First-principles data

Task: estimate the PBEsol result for a (001)-oriented film of MgYPd (≈13-Å-thick layer with the outermost Y substituted by Yb, indices in the ordered crystal's lattice basis) (remark: doubtful).
Answer: density of states within about 0.2 eV of the Fermi level 1.065 states/eV per atom

Task: estimate the PBEsol result for a (0001) film of Fe2Co3 (about 8 Å thick ({111} on the underlying cubic axes), with Pd for the outermost Co).
Answer: work function 4.45 eV

Task: estimate the PBEsol0 result for ordered In0.75Al0.25As0.5Sb0.5 (space group R3m, No. 160).
Answer: calculated widest gap near the Fermi level 0.542 eV and calculated gap between filled and empty levels 0.542 eV

Task: estimate the PBEsol result for a Ga atom occupying a Si lattice site (Ga(Si)) in La5Si2Sb (space group Fmmm, No. 69) (1/8 substitution).
Answer: substitution energy 0.43 eV

Task: estimate the HSE06 result for a (110)-oriented film of TiMo2 (≈11 Å thick, Ti → Nb substitution at the outermost Ti sites).
Answer: calculated band gap 0.00 eV

Task: estimate the PBEsol result for Ta substituting for Zr in Zr2FePd9 (space group P4/mmm) (1 in 4).
Answer: density of states within about 0.4 eV of the Fermi level 0.474 states/eV per atom, spin polarisation near the Fermi level -49.25 %, net spin moment of the cell 8.916 μB and largest spin moment on one atom 3.463 μB

Q: What does r2SCAN give for a neutral Hg-on-Zn antisite defect (Hg(Zn)) in ordered Cd0.25Hg0.5Zn0.25Te (space group R3m, No. 160) (32-atom cell, μi = μi(pure element))?
A: The formation energy is 0.61 eV.

Task: estimate the LDA result for a neutral missing O atom (v(O)) (next to 2 Sc) in Ba3Sc2WO9 (space group P-3m1, No. 164) (30-atom cell, μi = μi(pure element)) (remark: doubtful: it includes the strain energy of another functional's geometry).
Answer: formation energy 6.46 eV

Task: estimate the HSE06 result for a neutral Ge interstitial (Ge(i)) in ordered Hf0.5Ti0.5GeO4 (space group Cm, No. 8) (36-atom supercell).
Answer: calculated widest gap near the Fermi level 2.234 eV, calculated gap between filled and empty levels 2.234 eV, net spin moment of the cell 2 μB and largest spin moment on one atom 0.727 μB

Q: What does r2SCAN give for the (010) facet of In5Se (space group Cm, No. 8) (3.8 Å thick) (remark: doubtful: the cells may differ in a second way, such as a distortion that only some of them made, so their differences needn't come from the stated change)?
A: The density of states within about 0.2 eV of the Fermi level is 0.573 states/eV per atom.

Task: estimate the HSE06 result for a (100)-oriented film of TiPd (~11 Å thick).
Answer: density of states within about 0.2 eV of the Fermi level 0.767 states/eV per atom

Task: estimate the r2SCAN result for a neutral missing Ta atom (v(Ta)) (site 3 of 7) in Ta13W3 (space group Amm2, No. 38) (32-atom supercell).
Answer: largest shift of a host atom 0.160 Å

Q: What does PBEsol give for a Ga atom occupying a Cu lattice site (Ga(Cu)) (site 1 of 2) in Ba2Cu3O4Br2 (space group Fmmm, No. 69) (1/9 substitution)?
A: The density of states within about 0.4 eV of the Fermi level is 0.183 states/eV per atom, the spin polarisation near the Fermi level is 22.74 %, the net spin moment of the cell is 1.734 μB and the largest spin moment on one atom is 0.500 μB.

Task: estimate the HSE12 result for the (100) facet of TiAgIn (space group C2/m, No. 12) (21.4 Å thick).
Answer: density of states within about 0.2 eV of the Fermi level 0.268 states/eV per atom, spin polarisation near the Fermi level -21.47 % and largest spin moment on one atom 1.526 μB

Q: What does HSE06 give for CaGe2As2 (space group R-3m) (remark: doubtful: it includes the strain energy of another functional's geometry)?
A: The formation energy is -0.44 eV/atom.

Task: estimate the r2SCAN result for Fe2AlSi (space group Pm-3m).
Answer: density of states within about 0.4 eV of the Fermi level 0.809 states/eV per atom

Q: What does PBEsol give for the (100) facet of Cu2Ge3O8 (space group C2/m, No. 12) (4.8 Å thick) (remark: not the ground state)?
A: The largest spin moment on one atom is 0.548 μB.

Task: estimate the PET-OMAD-S (machine-learned potential) result for a neutral missing Zn atom (v(Zn)) (next to 12 Zn) in Zn7Al (space group C2/m, No. 12) (in the aluminum-rich limit, using a cell of 32 atoms).
Answer: formation energy 0.41 eV

Task: estimate the PBEsol result for the (110) facet of Pd2Bi (space group Cmc21, No. 36) (10.1 Å thick).
Answer: work function 4.28 eV

Q: What does r2SCAN give for TiAlTa2C4 (space group P2/m)?
A: The lattice constant a is 5.361 Å, the lattice constant b is 3.104 Å and the lattice constant c is 5.382 Å.

Task: estimate the r2SCAN result for an Au atom occupying a Zn lattice site (Au(Zn)) in B2 YbZn (1/16 substitution) (remark: doubtful).
Answer: substitution energy -1.16 eV

Task: estimate the SOGGA result for Ba2FeSe (space group P21/m, No. 11).
Answer: density of states within about 0.4 eV of the Fermi level 0.934 states/eV per atom, spin polarisation near the Fermi level -57.46 % and largest spin moment on one atom 2.644 μB

Q: What does PBEsol give for tin dioxide (space group I41/amd, No. 141)?
A: The volume is 28.8 Å³/atom.
Experimentally, SnO2 (P42/mnm) has a volume of 11.91 Å³/atom (diffraction).

Q: What does r2SCAN+rVV10 give for Cd substituting for Co (site 2 of 2) in Co2B2O5 (space group P-1) (1 in 8)?
A: The net spin moment of the cell is 21 μB and the largest spin moment on one atom is 2.669 μB.